EuIr2Si2 in I4/mmm by AM05 → formation energy -1.02 eV per atom
α-cobalt diiodide by BEEF-vdW → calculated band gap 0.36 eV
tetragonal thorium oxide telluride in P4/nmm by vdW-DF3-opt2 → formation energy -2.77 eV per atom
bixbyite gadolinium(III) oxide by rev-vdW-DF2 → formation energy -3.65 eV per atom [experiment: formation enthalpy -1819.6 kJ/mol (298.15 K)]
TlSe-type thallium indium selenide by HSEsol → calculated least direct gap 0.95 eV [experiment: smallest direct gap 1.36 eV (TlSe type, single crystal, forbidden direct transition fit, optical absorption)]
orthorhombic thulium orthoferrite in Pnma by r2SCAN+D4 (remark: 4f moments left out) → spin moment of Fe 3.79 μB
cubic Ru3Sn7 in Im-3m by r2SCAN0 → volume 20.1 Å³ per atom [experiment: volume 20.46 Å³/atom (293 K, diffraction)]
orthorhombic RbCu2VS4 in Ama2 by r2SCAN0 → calculated least direct gap 3.16 eV [experiment: band gap 1.45 eV (optical measurement)]